First-principles data

Compound & Space group & Case & Functional & Remark & Result & experiment \\
\hline
PbOsF6 & R-3 & - & DFT (PBEsol) & without LO-TO splitting & highest phonon wavenumber at q = 0 (without LO–TO splitting) 606 1/cm & - \\
Na2In2S3Te & C2 & on the lattice of Ag2In2S3Te & PET-OMat-S (machine-learned potential) & - & Voigt–Reuss–Hill shear modulus 7.03 GPa; polycrystalline Young's modulus (Hill) 19.77 GPa; polycrystalline Poisson's ratio ν (Hill average) 0.405; longitudinal sound velocity vl (polycrystalline) 3.418 km/s; polycrystalline shear wave velocity 1.364 km/s; elastic-constant Debye temperature TD 152.5 K & - \\
cesium rubidium hydride (CsRbH2) & P4/mmm, tetragonal & -1.2% biaxial strain in the (110) plane & DFT (PBEsol) & - & a-axis lattice constant 3.621 Å; unit-cell parameter c 7.187 Å; calculated density 3.885 g/cm3; average nearest-neighbor distance 3.090 Å; min. Cs–1NN distance 3.148 Å; longest Cs–X distance (X = first-shell neighbor) 3.186 Å & - \\
K2CrCl2Br2 & I4/mmm, tetragonal & - & PET-OMat-S (machine-learned potential) & - & Voigt–Reuss–Hill shear modulus 9.08 GPa; polycrystalline Young's modulus (Hill) 23.60 GPa; C11 37.64 GPa; C12 12.26 GPa; C13 11.40 GPa; C33 32.08 GPa & - \\
As2Sb2S3Te3 & P2/m, monoclinic & - & BEEF-vdW & - & mean atomic volume 28.1 A^3/atom & - \\
W4S2Se5Te & P3m1 & - & rev-vdW-DF2 & - & theoretical Eg (direct) 0.484 eV & - \\
calcium indium telluride (CaIn2Te4) & I422, tetragonal & - & DFT (PBEsol) & - & Voigt–Reuss–Hill shear modulus 12.93 GPa; polycrystalline Young's modulus (Hill) 33.77 GPa; C11 35.32 GPa; C12 27.90 GPa; C13 16.40 GPa & - \\
C12H12O4 & C2/m & at 1.5 GPa & HSE06+D3(BJ) & - & lowest zone-center optical phonon frequency (negative if imaginary) 37.64 1/cm & - \\
MgLaLuO4 & Aem2 & at 6 GPa & r2SCAN meta-GGA & doubtful & harmonic mean of the directional hole effective masses 1.807 m_e & - \\
C11H24Cl6Tl2Te2 & P-1, triclinic & - & HSE06+D3 & - & electron effective mass m* 1.79 m_e & - \\
C4H6N2Te2Ge & Pmmn, orthorhombic & at 3 GPa & rVV10 & - & mean atomic volume 13.3 A^3/atom & - \\
indium aluminum antimonide (In5AlSb6) & Pm, monoclinic & - & DFT-LDA & doubtful: it includes the strain energy of another functional's geometry & formation energy from the elements -0.09 eV per atom & - \\
Au2ZnGa3 & Pn-3m & - & r2SCAN+SOC & - & mean atomic volume 18.4 A^3/atom & - \\
Sn2Ge3Se2Te3 & Imm2 & - & LDA (VWN) & - & theoretical band-gap energy 0.00 eV & - \\
1T-platinum diselenide & P-3m1, trigonal & -0.5% uniaxial strain along [11-20] & HSE06+D3(BJ) & - & theoretical band-gap energy 0.00 eV & PtSe2 (1T, P-3m1): band gap = 0.62 eV (film, bilayer, scanning tunneling spectroscopy) \\
Ni2Cu4Al9 intermetallic & P-3m1, trigonal & - & PET-OMat-S (machine-learned potential) & - & mean atomic volume 14.5 A^3/atom & - \\
germanium monosulfide (GeS) & Imma, orthorhombic & at 3 GPa & r2SCAN+D3(BJ) & - & mean atomic volume 23.5 A^3/atom & GeS (Pnma) at ambient pressure: volume = 20.54 Å³/atom (diffraction) \\
NaGaS2 & I-42d & - & SCAN0 & - & theoretical band-gap energy 4.78 eV & - \\
CaH2F4 & Fddd, orthorhombic & - & vdW-DF2 & - & harmonic mean of the directional hole effective masses 4.410 m_e & - \\
NbVF6 & I4/mmm & -1% biaxial strain in the (110) plane & HSE06 hybrid DFT & - & maximum local spin moment 2.604 Bohr magnetons & - \\
FePd3Ni4 intermetallic & I4/mmm, tetragonal & - & EAM (force field) & - & bulk elastic modulus 149 GPa & - \\
C2H6Cl5TaSe & Cmc21 & - & SevenNet-0+D3(BJ) (machine-learned potential) & - & formation energy from the elements -0.76 eV per atom & - \\
Ru4Co4Si3Ge & Pm & - & r2SCAN meta-GGA & - & net magnetization 0.43 μB/atom & - \\
nickel aluminum sulfide (NiAl2S4) & C2/m, monoclinic & - & PBEsol+DMFT & not the ground state & theoretical band-gap energy 0.00 eV & - \\